Calculated properties

In the lab, K2Si2O5 (Cc) shows a volume of 15.15 Å³/atom (150 K, diffraction). DFT (r2SCAN) predicts that K₂Si₂O₅ in C2/c has an atomic volume of 16.0 Å^3/atom.